First-principles data

PmCdF$_5$ (space group P$\bar{1}$) / HSE (remark: 4f levels left out) / calculated band gap 6.17 eV
LiAlSiTe$_4$ (space group I$\bar{4}$) / r²SCAN+rVV10 / bulk modulus 25 GPa
(010) Nb$_5$Ga$_3$Al$_{18}$ surface (space group Cmmm), slab: large / learned potential, on a structure that it relaxed and DFT didn't / adsorption energy of H by a learned potential, on a structure that it relaxed and DFT didn't 0.18 eV / adsorption energy of N by a learned potential, on a structure that it relaxed and DFT didn't -0.92 eV / adsorption energy of H less that of N by a learned potential, on a structure that it relaxed and DFT didn't 1.10 eV
LiMg4RhF12 (space group Cmm2) / r²SCAN / density 3.67 g/cm³ / energy above competing phases 13 meV/atom / cohesive energy 4.67 eV/atom
Ge3Se5 (space group P-3m1) / r²SCAN / shear modulus 14 GPa / Young's modulus 36 GPa
Ba$_3$BiO$_5$ (space group C2/m) / r²SCAN / net moment 0.00 μB per atom
Ti$_3$BO (space group Pmn2$_1$) / GGA-PBEsol / bulk modulus 195 GPa
SbP$_6$ (space group C2/m) / r²SCAN+rVV10 (remark: with most of the surface rearranged) / mean surface energy of the equilibrium shape 0.37 J/m² / share of the equilibrium shape on its main form of face 34 % / flatness of the equilibrium shape 1.99 / elongation of the equilibrium shape 1.8 / sphericity of the equilibrium shape 0.74 / formation energy of a 5 nm particle 0.121 eV per atom
Fe6SnGe (space group P-6m2), (0001) surface / RPBE / adsorption energy of C by RPBE 2.35 eV / adsorption energy of O by RPBE -0.33 eV / adsorption energy of C less that of O by RPBE 2.68 eV
(110) ordered Hf$_{0.5}$Ti$_{0.5}$N surface (space group P4/mmm) / RPA, on RPBE's structures / adsorption energy of CO in the RPA -0.48 eV
ZrSb2O7 (space group C2/c), (110) surface, another cut / r²SCAN / surface energy 1.34 J/m²
ordered InSb$_{0.5}$As$_{0.5}$ (space group Pna2$_1$) / r²SCAN+rVV10 / calculated band gap 0.18 eV [experiment: InSb0.5As0.5 (alloy, zinc blende, F-43m): band gap = 0.11 eV (film, 5 K, magneto-infrared transmission)]